First-principles data

Crystal  Symmetry  System  Method  Remark  Result  experiment
GaB$_{3}$P$_{4}$  P$\bar{4}$3m  -  PBE+D3(BJ)  without LO-TO splitting  highest Γ-point phonon frequency 711 1/cm  -
NiCoVSi$_{6}$  I4mm  ε$_{biax}$ = +3% in the (001) plane, all other strains zero  GGA-PBE  -  average distance from each atom to its closest neighbor 2.378 Å; minimum first-shell distance around Ni 2.373 Å; largest Ni–ligand distance in the first coordination shell 2.386 Å  -
Ag$_{3}$Ir  Pmm2  -  GGA-PBEsol  -  DOS within ~0.2 eV of E$_{F}$ 0.742 states/eV per atom; spin polarization P close to the Fermi level -2.05 %; max. atomic spin moment m$_{s}$ 0.137 μ_B  -
Se$_{5}$S  P1  -1% uniaxial strain parallel to [001]  r²SCAN+D3(BJ)  -  strain energy per atom 0.226 meV atom⁻¹; σ (uniaxial, tension positive) -0.244 GPa  -
tungsten ditelluride (WTe$_{2}$)  -  nanosheet, +0.75% equibiaxial in-plane strain  HSE06@PBE  doubtful: the step to a band edge, which was taken from another method's bands, may not hold here  calculated direct band gap 1.514 eV  -
Zn$_{2}$Ti$_{3}$TaSi$_{2}$  Cmcm  -  GGA-PBE  -  calculated band gap 0.00 eV  -
InSc$_{2}$YN$_{4}$  Pmm2  -  PET-OMat-S+D3(BJ) (machine-learned potential)  -  bulk modulus 183 GPa  -
HfSeTe  P$\bar{3}$m1  -  PET-OMat-S (machine-learned potential)  doubtful: it includes the strain energy of another functional's geometry  ΔH$_{f}$ -0.91 eV atom⁻¹  -
ordered Mg$_{0.5}$Zn$_{0.5}$Te  P3m1  (0001) plane strained biaxially by -1.6%  HSE03  -  calculated band gap 2.11 eV  -
B3 magnesium oxide  -  -  GGA-PBE  -  calculated direct band gap 3.487 eV  MgO (Fm-3m): band gap = 7.8 eV
In2TeS  P4/mbm  -  GGA-PBEsol  -  volume 27.5 Å³ per atom  -
w-BN  P63mc  -  HSEsol  -  calculated direct band gap 9.820 eV  BN (hexagonal (layered), P63/mmc): smallest direct gap = 6.42 eV (film, 300 K, photocurrent excitation spectroscopy)
tetragonal barium peroxide  -  shear strain of +1.8% between the [001] and [100] directions  GGA-PBE  -  lowest q = 0 optical phonon frequency ν$_{opt}$ (minus sign if imaginary) 130.4 1/cm; average high-frequency dielectric constant 3.529; long-wavelength refractive index n$_{∞}$ averaged over polarisation directions 1.879  unstrained BaO2 (I4/mmm): refractive index = 1.85 (at 589 nm, greatest principal value)
ordered W$_{0.25}$Mo$_{0.75}$N  P$\bar{6}$m2  -  GGA-PBE  -  unit-cell parameter a 2.861 Å; c 11.45 Å; theoretical density 10.80 g cm⁻³; average distance from each atom to its closest neighbor 2.159 Å; minimum first-shell distance around N 2.135 Å; largest N–ligand distance in the first coordination shell 2.256 Å  -
ordered GaSb$_{0.5}$As$_{0.5}$  P3m1  -  GGA-PBEsol  -  volume 25.6 Å³ per atom  -
In$_{9}$NiCoK  P$\bar{6}$m2  (10$\bar{1}$0) plane strained biaxially by -1.2%  PET-MAD-S 1.6 (machine-learned potential)  -  strain energy per atom 2.069 meV atom⁻¹; average of the two in-plane principal stresses (tension taken as positive) -1.194 GPa  -
TaGeSi  I4mm  +0.75% biaxial strain in the (001) plane  GGA-PBE  -  unit-cell parameter a 3.369 Å; c 8.351 Å; theoretical density 9.871 g cm⁻³; average distance from each atom to its closest neighbor 2.741 Å; minimum first-shell distance around Ta 2.734 Å; largest Ta–ligand distance in the first coordination shell 2.834 Å  -
PtNi  P3m1  in the ferromagnetic phase  revPBE  -  DOS within ~0.4 eV of E$_{F}$ 1.486 states/eV per atom; spin polarization P close to the Fermi level -54.24 %; max. atomic spin moment m$_{s}$ 0.838 μ_B  Ni0.5Pt0.5 (alloy, Fm-3m): ordered moment = 0.28 μB (for Ni, magnetic diffuse neutron scattering)
molybdenum disulfide (MoS$_{2}$)  -  nanosheet  PBE0@PBE  -  calculated band gap 2.83 eV  -
RbAuSe  Cmcm  +4.5% shear strain between [001] and [010]  PBE0@PBE  -  calculated direct band gap 3.519 eV  -
marcasite-type OsAs$_{2}$  -  (010) plane strained biaxially by +1.5%  GGA-PBEsol  -  largest Os–ligand distance in the first coordination shell 2.503 Å; strain along the (010) plane normal -0.575 %  -
PbGe  F-43m  +0.8% uniaxial strain along [111]  r²SCAN+rVV10  -  volume 31.9 Å³ per atom  -
Cu$_{5}$CdO$_{6}$  P3m1  -  MACE-MPA-0 (machine-learned potential)  -  c$_{44}$ 12.12 GPa; Poisson's ratio from the Hill-averaged bulk and shear moduli 0.440; longitudinal acoustic velocity (polycrystalline average) 4.786 km s⁻¹; polycrystalline shear wave velocity 1.569 km s⁻¹; Debye temperature derived from elastic moduli 230.0 K  -
ordered InAs$_{0.6}$Sb$_{0.4}$  R3m  -  r²SCAN  -  calculated band gap 0.00 eV  InAs0.6Sb0.4 (random alloy without CuPt ordering, F-43m): band gap = 0.12 eV (film, 13 K, photoluminescence)
VZr$_{4}$C$_{5}$  R$\bar{3}$m  -  PET-MAD-S 1.6 (machine-learned potential)  without LO-TO splitting  highest Γ-point phonon frequency 680 1/cm  -
cubic zirconia  -  -  r²SCAN  -  Voigt–Reuss–Hill shear modulus 115.7 GPa; polycrystalline Young's modulus (Hill) 301.8 GPa; c$_{11}$ 564.4 GPa; c$_{12}$ 103.5 GPa; c$_{44}$ 70.10 GPa  Young's modulus = 200 GPa (cubic, ceramic, 293 K), C11 = 410 GPa (cubic, single crystal), C12 = 110 GPa (cubic, single crystal, Y2O3-stabilised, 4-20 wt% Y2O3), C44 = 60 GPa (cubic, single crystal); ZrO2 (monoclinic, P21/c): shear modulus = 96 GPa (polycrystal, 298 K)
ordered Ga$_{0.5}$Al$_{0.5}$As  P3m1  -  DFT-LDA  -  lowest q = 0 optical phonon frequency ν$_{opt}$ (minus sign if imaginary) 61.80 1/cm  -
PtSTe  Cm  -  PET-OMat-S (machine-learned potential)  -  volume 22.4 Å³ per atom  -
B2 nickel monoaluminide  -  at the lattice parameters of NiGa  GGA-PBE  -  total magnetic moment per atom 0.00 μB/atom  -
AlIn$_{2}$As$_{2}$Sb  Imm2  -1% uniaxial strain parallel to [001]  GW (G0W0@PBE)  -  calculated direct band gap 0.793 eV  -
SnKCsCl$_{6}$  F$\bar{4}$3m  -2.4% uniaxial strain parallel to [001]  rev-vdW-DF2  -  strain energy per atom 0.797 meV atom⁻¹; σ (uniaxial, tension positive) -0.350 GPa  -
Hg$_{2}$Cd$_{2}$S$_{3}$Se  P3m1  (10$\bar{1}$0) plane strained biaxially by +2%  PET-OMat-S (machine-learned potential)  without LO-TO splitting  highest Γ-point phonon frequency 262 1/cm  -